Calculated properties

AgZrHf [I4mm] was studied in optPBE-vdW, where its volume per atom equals 21.2 Å3/atom.
Zn4NiPtLa2 [Amm2] was studied in r2SCAN+SOC, where its volume per atom equals 19.4 Å3/atom.
Within r2SCAN, AlBN2 [R3m] (-1.5% uniaxial strain along [0001]) is found to have a volume per atom of 8.1 Å3/atom.
TiVSi [P4/nmm] (+2% uniaxial strain along [100]) was studied in HSEsol, where its volume per atom equals 13.8 Å3/atom.
Within rev-vdW-DF2, ScAsS2 [P1] is found to have a volume per atom of 23.5 Å3/atom.
Within rVV10, 1T-PtSe2 [P-3m1] (+0.5% uniaxial strain along [11-20]) is found to have a volume per atom of 21.8 Å3/atom. In the lab, unstrained PtSe2 (P-3m1) shows a volume of 20.18 Å³/atom (diffraction).
Within SCAN+rVV10, AlGa2InSb4 [C2/m] is found to have a volume per atom of 24.4 Å3/atom.
Within LDA, Ga4PAs2Sb [P-4m2] is found to have a volume per atom of 22.9 Å3/atom.
Within r2SCAN+SOC, LiAuCa [Imm2] is found to have a volume per atom of 21.6 Å3/atom.
CdO [Fm-3m] (+1.6% biaxial strain in the (001) plane) was studied in r2SCAN, where its volume per atom equals 13.2 Å3/atom. In experiments on unstrained CdO (Fm-3m), the volume is 12.95 Å³/atom (diffraction).
Within PBEsol, BiSc2LiO6 [R3] is found to have a volume per atom of 12.0 Å3/atom.
Within PBEsol, CsAlTe2 [I4/mcm] is found to have a volume per atom of 35.6 Å3/atom.
Within HSE06, Sn4Ni3 [C2/m] (at 20 GPa) is found to have a volume per atom of 15.5 Å3/atom. Experiment gives Sn4Ni3 (C2/m) at ambient pressure a volume of 17.86 Å³/atom (diffraction).
Within r2SCAN, Pt3Ag3Y2P2 [Fmm2] is found to have a volume per atom of 18.5 Å3/atom.
Hf3S3SeTe2 [P31m] was studied in rVV10, where its volume per atom equals 26.3 Å3/atom.
Ni4CuRh3 [P4/mmm] was studied in MACE-MPA-0 (machine-learned potential), where its volume per atom equals 12.5 Å3/atom.
ordered AgBr0.2I0.8 [I4/mmm] was studied in AM05, where its volume per atom equals 27.1 Å3/atom.
Within PET-OMat-S (machine-learned potential), ThSi2-type YSi2 (-1.5% uniaxial strain along [100]) is found to have a volume per atom of 19.2 Å3/atom. Measurements on unstrained YSi2 (P6/mmm) find a volume of 17.71 Å³/atom (diffraction).
Within PBEsol, AgCdAlTe3 [Cm] is found to have a volume per atom of 31.3 Å3/atom.
Bi4CaSr3K2Rb2 [Fmm2] was studied in r2SCAN, where its volume per atom equals 46.0 Å3/atom.
TiZr2Al [P4/mmm] was studied in PET-MAD-S 1.6 (machine-learned potential), where its volume per atom equals 20.0 Å3/atom.
Within PET-OMat-S (machine-learned potential), ordered PbS0.4Te0.6 [C2/m] is found to have a volume per atom of 31.9 Å3/atom.
AuCuIn2 [Amm2] was studied in PET-MAD-S 1.6 (machine-learned potential) (remark: doubtful: it relaxed to a cell whose proportions differ from the given one's by over 8%), where its volume per atom equals 19.4 Å3/atom.
Si [C2/m] was studied in PET-OMAD-S (machine-learned potential), where its volume per atom equals 20.8 Å3/atom. As measured, Si (Fd-3m) has a volume of 20.02 Å³/atom (298 K, diffraction).